LaBiO2Cl2 (Pmma) | an estimate of Ce³⁺'s light (PBEsol ΔSCF and a learned potential's force constants, scaled to measurement) | estimated Ce³⁺ 5d→4f emission energy 3.22 eV
Ag2ZnCl4 (P21/m) | DFT (r2SCAN) | crystallographic density D_x 4.53 g/cm3 | formation energy with respect to competing phases 46 meV atom⁻¹ | cohesive energy 2.67 eV atom⁻¹
SrCa2SbN (P4/mmm) | DFT (r2SCAN) | cell volume per atom 24.5 Å^3/atom
TaRhP (Pnma), compare: mixture | PBEsol against the same mixture | PBEsol energy relative to the mixture of competing phases -11 meV atom⁻¹
As2Se3 (C2) | hybrid DFT (HSE06) | calculated band gap E_g 1.08 eV [expt.: As2Se3 (amorphous): optical gap = 1.76 eV (298 K, Tauc gap)]
CaZn2N2 (P63/mmc) | hybrid DFT (HSE06) | calculated smallest direct gap 1.61 eV [expt.: CaZn2N2 (trigonal, isostructural to CaMg2N2, P-3m1): band gap = 1.98 eV (ceramic, 10 K, photoluminescence)]
BaErCuS3 (Cmcm) | DFT (r2SCAN) | crystallographic density D_x 5.66 g/cm3 | formation energy with respect to competing phases -73 meV atom⁻¹
NaSrCrF6 (P21/c) | r²SCAN+U (remark: the magnetic order is undecided) | max. atomic moment 2.38 Bohr magnetons | saturation magnetic polarisation J_s 0.28 T | energy by which FM order is favored over the best competing order 0.0 meV per magnetic atom
TiReB (Cmcm) | DFT (PBE) | calculated band gap E_g 0.00 eV
Ba2PbFeO6 (P4mm) | DFT (r2SCAN) | calculated band gap E_g 0.00 eV
Li2Rh4ZnGa (R-3m) | DFT (r2SCAN) | total magnetic moment per atom 0.00 Bohr magnetons per atom
ScW2O6 (P42/mnm) | DFT (r2SCAN) | total magnetic moment per atom 0.00 Bohr magnetons per atom